Calculated properties

crystal, symmetry, case, method, calculated electronic band gap [eV], experimental value
Ni2CuAl, "Fmmm, no. 69", -, HSE, 0.00, -
ordered Mg0.75Zn0.25O, "Pmmm, no. 47", -, DD-RSH-CAM, 6.70, -
ZnCuSi, "F-43m, no. 216", keeping the AuCuSi lattice, HISS+SOC, 0.00, -
ordered AuAlS1.5Se0.5, "C2, no. 5", keeping the Ag2Al2S3Se lattice, HSE, 2.71, -
Ba4S3O, "C2/m, no. 12", -, DD-PBE0, 3.36, -
Fe2CoPt6Ni3, C2/m, -, GGA-PBEsol, 0.00, -
pyrochlore Lu2V2O7, "Fd-3m, no. 227", +2.4% axial strain along [110] at fixed cross-section, GGA-PBEsol, 0.00, -
Mg3ZnSi4As8, P1, -, DFT-LDA, 1.08, -
Na4Br2IClF4, "Amm2, no. 38", -, DD-PBE0, 4.99, -
Hf2MnAu, "P4/mmm, no. 123", -, HSE12s, 0.00, -
YZnAsO, "P4/nmm, no. 129", -, HSE, 1.84, band gap 1.9 eV (optical)
LaAlSeS, "Pm, no. 6", -, r²SCAN, 0.53, -
ZnInGaTe2Se2, "C2, no. 5", -, HSE, 1.55, -
MgBiO3, "R-3, no. 148", under biaxial strain of +2% in the (10-10) plane, WC, 0.60, -
RuIn3, P42/mnm, +2% biaxial strain in the (110) plane, HSE, 0.50, -
ordered Sn0.5Ge1.5O3, "R3, no. 146", -, SCAN+rVV10, 3.21, -